First-principles data

PBEsol predicts that trigonal K3HCl2 (P-3m1) (+1.5% axial strain in the [11-20] direction) has a mean atomic volume of 28.1 A^3/atom. N12 gives orthorhombic K4Cu4SeS3 (Imm2) (under biaxial strain of +1.2% in the (010) plane) a mean atomic volume of 22.3 A^3/atom. LDA gives tetragonal SrAl2S4 (I422) (under biaxial strain of +0.8% in the (110) plane) a mean atomic volume of 22.2 A^3/atom. SevenNet-0 (machine-learned potential) gives AuZnAl4 (I41/amd) a mean atomic volume of 18.4 A^3/atom. PET-OMAD-S (machine-learned potential) predicts that SnCdSeTe (P4mm) has a mean atomic volume of 27.0 A^3/atom. rev-vdW-DF2 gives YRh2PtB (P4/mmm) a mean atomic volume of 14.9 A^3/atom. r²SCAN predicts that zincblende CdS (F-43m) (+1.5% axial strain in the [111] direction) has a mean atomic volume of 25.6 A^3/atom. As measured, unstrained CdS (F-43m) has a volume of 24.81 Å³/atom (diffraction). PET-MAD-S 1.6 (machine-learned potential) predicts that hexagonal ZrZnIn (P6_3/mmc) has a mean atomic volume of 19.4 A^3/atom. HSE06 predicts that orthorhombic Sc3As2Se (Immm) has a mean atomic volume of 20.3 A^3/atom. PBEsol gives tetragonal HfTiNb2Ge2 (I4mm) a mean atomic volume of 17.2 A^3/atom. r²SCAN+rVV10 predicts that rhombohedral BaBi2S4 (R-3m) has a mean atomic volume of 27.8 A^3/atom. PBEsol predicts that tetragonal AgCuZn2 (P4/mmm) has a mean atomic volume of 13.7 A^3/atom. PBEsol predicts that Zn2SnGe2O8 (C2/m) has a mean atomic volume of 11.0 A^3/atom. PBEsol predicts that trigonal Sc2Pt3Zn (P-3m1) has a mean atomic volume of 16.2 A^3/atom. EAM (force field) predicts that WPt8 (I4/mmm) has a mean atomic volume of 15.3 A^3/atom. r²SCAN+D3(BJ)-ATM gives monoclinic BaSr2CaS4 (P2/m) a mean atomic volume of 27.6 A^3/atom. PET-OMAD-S+D3(BJ) (machine-learned potential) predicts that tetragonal C2HgN2 (I-42d) (at a pressure of 0.5 GPa) has a mean atomic volume of 18.8 A^3/atom. Experiment gives C2HgN2 (I-42d) at ambient pressure a volume of 20.90 Å³/atom (diffraction). MACE-MPA-0+D3(BJ) (machine-learned potential) predicts that KNaSr2Br6 (R3) has a mean atomic volume of 35.7 A^3/atom. r²SCAN gives hexagonal LaGaAl (P6_3/mmc) a mean atomic volume of 24.7 A^3/atom. rVV10 gives monoclinic HfTiSe4 (P2/m) a mean atomic volume of 24.1 A^3/atom. PBEsol predicts that monoclinic Li2LaLuTe4 (P2/m) has a mean atomic volume of 28.4 A^3/atom. SevenNet-l3i5 (machine-learned potential) predicts that RbCd2BO3Br2 (R32) has a mean atomic volume of 29.0 A^3/atom. MS-PBEl predicts that Lu2InSe (R-3m) has a mean atomic volume of 24.6 A^3/atom. MACE-MPA-0 (machine-learned potential) predicts that cubic MgAuPdZn (F-43m) has a mean atomic volume of 16.1 A^3/atom.